DFT results

formula; symmetry; lab value; method; remark; result
SbAsP2; #8; -; r2SCAN and r2SCAN+rVV10; -; "clamped-ion dielectric permittivity ε(∞) 19.1; ε_ionic 0.81; refractive index (RI) 4.37; birefringence 0.232; R (below Eg) 0.394; electronic polarizability 19.1 Å³ per formula unit"
LuYO2(O2); #8; -; DFT-r2SCAN; -; "clamped-ion dielectric permittivity ε(∞) 3.92; ε_ionic 7.05; refractive index (RI) 1.98; birefringence 0.153; R (below Eg) 0.108; electronic polarizability 8.83 Å³ per formula unit"
MgRuF6; #163; -; DFT-HSE06; -; "clamped-ion dielectric permittivity ε(∞) 2.43; refractive index (RI) 1.56; birefringence 0.015; R (below Eg) 0.048; electronic polarizability 7.47 Å³ per formula unit"
CdSe2O5; #15; -; DFT-r2SCAN; has imaginary modes; "clamped-ion dielectric permittivity ε(∞) 3.55; refractive index (RI) 1.88; birefringence 0.252; R (below Eg) 0.094; electronic polarizability 13.3 Å³ per formula unit; highest polar LO phonon frequency 912 cm^-1"
Ba6TeSe5; #12; -; r2SCAN and r2SCAN+rVV10; -; "clamped-ion dielectric permittivity ε(∞) 4.91; ε_ionic 7.14; refractive index (RI) 2.22; birefringence 0.001; R (below Eg) 0.143; electronic polarizability 60.4 Å³ per formula unit"
minyulite (KAl2(PO4)2F·4H2O); -; refractive index = 1.528 (orthorhombic, at 589 nm, least principal value); DFT-HSE06; -; "clamped-ion dielectric permittivity ε(∞) 2.33; refractive index (RI) 1.53; birefringence 0.011; R (below Eg) 0.043; electronic polarizability 18.0 Å³ per formula unit"
La3YV4O16; C222; -; DFT-HSE06; -; "clamped-ion dielectric permittivity ε(∞) 3.73; refractive index (RI) 1.93; birefringence 0.192; R (below Eg) 0.101; electronic polarizability 40.2 Å³ per formula unit"
Mn5CrO12; #12; -; DFT-HSE06; -; "clamped-ion dielectric permittivity ε(∞) 6.45; refractive index (RI) 2.54; birefringence 1.110; R (below Eg) 0.189; electronic polarizability 29.0 Å³ per formula unit"
C6H14AgClN2O4; #11; -; r2SCAN and r2SCAN+rVV10; -; "clamped-ion dielectric permittivity ε(∞) 2.65; ε_ionic 1.81; refractive index (RI) 1.63; birefringence 0.029; R (below Eg) 0.057; electronic polarizability 20.4 Å³ per formula unit"
Ge2SeS; R3m; -; DFT-HSE06; -; "clamped-ion dielectric permittivity ε(∞) 8.10; refractive index (RI) 2.85; birefringence 0.404; R (below Eg) 0.230; electronic polarizability 16.7 Å³ per formula unit"
AgPdZr2F11; #12; -; r2SCAN and HSE06; has imaginary modes; "clamped-ion dielectric permittivity ε(∞) 2.38; ε_ionic 7.09; refractive index (RI) 1.54; birefringence 0.028; R (below Eg) 0.046; electronic polarizability 17.5 Å³ per formula unit"
In2CrZr2S6; #12; -; DFT-HSE06; -; "clamped-ion dielectric permittivity ε(∞) 9.50; refractive index (RI) 3.08; birefringence 0.289; R (below Eg) 0.260; electronic polarizability 46.1 Å³ per formula unit"
InV3O9; #15; -; DFT-r2SCAN; -; "clamped-ion dielectric permittivity ε(∞) 3.55; ε_ionic 4.84; refractive index (RI) 1.88; birefringence 0.046; R (below Eg) 0.094; electronic polarizability 23.8 Å³ per formula unit"
monoclinic YbNbO4; -; -; DFT-HSE06; -; "clamped-ion dielectric permittivity ε(∞) 4.38; refractive index (RI) 2.09; birefringence 0.098; R (below Eg) 0.125; electronic polarizability 9.03 Å³ per formula unit"
BaFeCr2O8; #12; -; DFT-HSE06; -; "clamped-ion dielectric permittivity ε(∞) 5.09; refractive index (RI) 2.26; birefringence 0.868; R (below Eg) 0.149; electronic polarizability 25.1 Å³ per formula unit"
AgScTe2; #160; -; DFT-HSE06; -; "clamped-ion dielectric permittivity ε(∞) 9.25; refractive index (RI) 3.04; birefringence 0.148; R (below Eg) 0.255; electronic polarizability 20.1 Å³ per formula unit"
Zn3BeO4; #31; -; DFT-HSE06; -; "clamped-ion dielectric permittivity ε(∞) 3.55; refractive index (RI) 1.88; birefringence 0.021; R (below Eg) 0.094; electronic polarizability 9.05 Å³ per formula unit"
B1 BaSe; -; electronic permittivity = 4.97 (rock-salt), refractive index = 2.268 (cubic, at 589 nm, 298 K); r2SCAN and r2SCAN+rVV10; -; "clamped-ion dielectric permittivity ε(∞) 4.79; ε_ionic 7.07; refractive index (RI) 2.19; birefringence 0.000; R (below Eg) 0.139; electronic polarizability 9.62 Å³ per formula unit"
Ce3CoAlS7; #173; -; PBEsol+U; -; "clamped-ion dielectric permittivity ε(∞) 7.87; ε_ionic 10.0; refractive index (RI) 2.81; birefringence 0.052; R (below Eg) 0.225; electronic polarizability 43.0 Å³ per formula unit"
Sr4BiSbO; I4mm; -; r2SCAN and r2SCAN+rVV10; -; "clamped-ion dielectric permittivity ε(∞) 7.61; ε_ionic 10.0; refractive index (RI) 2.76; birefringence 0.092; R (below Eg) 0.219; electronic polarizability 35.5 Å³ per formula unit"
SnGe(PO4)2; #12; -; DFT-r2SCAN; has imaginary modes; "clamped-ion dielectric permittivity ε(∞) 3.43; refractive index (RI) 1.85; birefringence 0.057; R (below Eg) 0.089; electronic polarizability 15.7 Å³ per formula unit; highest polar LO phonon frequency 1202 cm^-1"
Sb6O5F8; #1; -; DFT-HSE06; -; "clamped-ion dielectric permittivity ε(∞) 3.24; refractive index (RI) 1.80; birefringence 0.165; R (below Eg) 0.082; electronic polarizability 32.8 Å³ per formula unit"
filled skutterudite ThRu4P12; -; -; DFT-HSE06; -; "clamped-ion dielectric permittivity ε(∞) 16.0; refractive index (RI) 4.00; birefringence 0.000; R (below Eg) 0.360; electronic polarizability 52.3 Å³ per formula unit"
NaFeF3; #63; -; DFT-HSE06; -; "clamped-ion dielectric permittivity ε(∞) 2.17; refractive index (RI) 1.47; birefringence 0.041; R (below Eg) 0.037; electronic polarizability 3.93 Å³ per formula unit"
pyrochlore Y2Ti2O7; #227; refractive index = 2.34 (quoted bulk value); DFT-r2SCAN; -; "clamped-ion dielectric permittivity ε(∞) 5.38; ε_ionic 213; refractive index (RI) 2.32; birefringence 0.000; R (below Eg) 0.158; electronic polarizability 18.2 Å³ per formula unit"
GdAgSe2; I41md; -; DFT-HSE06; -; "clamped-ion dielectric permittivity ε(∞) 7.66; refractive index (RI) 2.77; birefringence 0.142; R (below Eg) 0.220; electronic polarizability 16.2 Å³ per formula unit"
AlMo4S8; F-43m; -; r2SCAN and HSE06; -; "clamped-ion dielectric permittivity ε(∞) 9.16; ε_ionic 0.81; refractive index (RI) 3.03; birefringence 0.000; R (below Eg) 0.253; electronic polarizability 40.9 Å³ per formula unit"
Te2SO7; #31; -; DFT-HSE06; -; "clamped-ion dielectric permittivity ε(∞) 3.89; refractive index (RI) 1.97; birefringence 0.077; R (below Eg) 0.107; electronic polarizability 16.0 Å³ per formula unit"
guanajuatite (Bi2Se3); -; Bi2Se3 (R-3m): electronic permittivity = 29 (in the basal plane); r2SCAN and r2SCAN+rVV10; -; "clamped-ion dielectric permittivity ε(∞) 15.1; ε_ionic 52.2; refractive index (RI) 3.89; birefringence 0.754; R (below Eg) 0.349; electronic polarizability 28.0 Å³ per formula unit"
FeMoF5; C2/c; -; DFT-HSE06; -; "clamped-ion dielectric permittivity ε(∞) 2.45; refractive index (RI) 1.57; birefringence 0.028; R (below Eg) 0.049; electronic polarizability 7.87 Å³ per formula unit"
SrLaCuTeS2; #63; -; r2SCAN and r2SCAN+rVV10; -; "clamped-ion dielectric permittivity ε(∞) 6.06; ε_ionic 6.76; refractive index (RI) 2.46; birefringence 0.256; R (below Eg) 0.178; electronic polarizability 24.8 Å³ per formula unit"
Mg3PN; R-3c; -; DFT-HSE06; -; "clamped-ion dielectric permittivity ε(∞) 7.57; refractive index (RI) 2.75; birefringence 0.023; R (below Eg) 0.218; electronic polarizability 11.8 Å³ per formula unit"